Crystal, Symmetry, Case, measured, Theory, Remark, Result
Mn4MoV3, #47, -, -, r²SCAN, -, volume 12 Å³ per atom
chalcopyrite ZnSiAs₂, -, "Br incorporated on the As sublattice, 1 in 16", undoped ZnSiAs2 (I-42d): band gap = 1.7 eV, B3PW91, -, calculated widest gap near the Fermi level 1.318 eV; calculated gap between filled and empty levels 1.318 eV
AgAu2RhMg4, #166, "neutral vacancy on the Au sublattice (VAu), 32-atom supercell", -, BEEF-vdW, -, density of states within about 0.4 eV of the Fermi level 0.348 states/eV per atom
PtSrBa(110) surface, #216, slab thickness = 10.5 Å, -, r2SCAN+SOC, doubtful: it includes the strain energy of another functional's geometry, surface energy 0.5 J/m²
Ni2YGe(10-10) surface, #194, slab thickness = 10.5 Å, -, LDA, doubtful: it includes the strain energy of another functional's geometry, surface energy 2.2 J/m²
Al3Ni2Pd(101) surface, #123, slab thickness = 11.1 Å, -, HISS, -, density of states within about 0.2 eV of the Fermi level 0.304 states/eV per atom
InSc2S4, #141, "S-site Se (SeS), on 1 of 16 sublattice sites", -, optB88-vdW, -, density of states within about 0.4 eV of the Fermi level 0.397 states/eV per atom
GaCuPt2, #123, -, -, PBEsol, -, density of states within about 0.4 eV of the Fermi level 0.238 states/eV per atom; shear modulus (Hill average) 81.54 GPa; Young's modulus (Hill average) 217.8 GPa; elastic constant C11 317.3 GPa; elastic constant C12 173.9 GPa; elastic constant C13 181.7 GPa
YCaNaF6, #143, "neutral vacancy on the F sublattice (VF) (next to 1 Ca, 8 F, 1 Na and 2 Y), 27-atom supercell", -, MGGAC, -, net spin moment of the cell 1.008 μB; largest spin moment on one atom 0.161 μB
SiSb2Te4, #166, "nanosheet, 1L nanosheet", -, rev-vdW-DF2, -, hole mass (harmonic mean over directions) 0.362 m_e
Al6NiCu5, #10, -, -, vdW-DF-C09, doubtful, density of states within about 0.4 eV of the Fermi level 0.236 states/eV per atom
Zn3Be2SSe4(100) surface, #119, slab thickness = 5.7 Å, -, HISS, -, ionization energy 6.5 eV
Mo4W3Ta2(11-20) surface, #164, slab thickness = 8.9 Å, -, HSE06, -, density of states within about 0.2 eV of the Fermi level 0.548 states/eV per atom
InZnHf2(110) surface, #123, slab thickness = 8.5 Å, -, LDA, -, density of states within about 0.2 eV of the Fermi level 0.892 states/eV per atom
LuSeO3Cl(010) surface, #62, slab thickness = 10.2 Å, -, r²SCAN, -, ionization energy 7.6 eV
Pd5Se(010) surface, #12, slab thickness = 10.8 Å, -, WC, -, density of states within about 0.2 eV of the Fermi level 0.899 states/eV per atom
Ga2Ir2La, #139, "neutral vacancy on the Ga sublattice (VGa), vs. pure elements, 25 atoms/cell", -, r2SCAN-L, doubtful: it includes the strain energy of another functional's geometry, formation energy 2.6 eV
Cd2BeTe3, #36, -, -, HSE06, -, hole mass (harmonic mean over directions) 0.308 m_e
La2PtPd, R-3m, "(11-20) surface, 8.4 Å film", -, PBEsol, -, density of states within about 0.2 eV of the Fermi level 0.701 states/eV per atom
ordered Mg0.2Cd0.8Se(010) surface, #8, slab thickness = 4.3 Å, -, HSE06, -, ionization energy 6.4 eV
PdCuP2O7, C2, "neutral O vacancy (site 1 of 4), 33-atom cell", -, PBEsol, not the ground state, density of states within about 0.4 eV of the Fermi level 0.548 states/eV per atom; spin polarisation near the Fermi level -7.47 %; net spin moment of the cell 2.986 μB; largest spin moment on one atom 0.645 μB
Ir4LaGe6, #121, -, -, r2SCAN+SOC, -, density of states within about 0.4 eV of the Fermi level 0.296 states/eV per atom
CdNaK2F6, #87, -, -, r²SCAN, -, calculated band gap 0.0 eV
In3Ag8, #12, -, -, PET-OMAD-S (machine-learned potential), -, lowest optical phonon at the zone centre (negative if imaginary) 44.81 cm⁻¹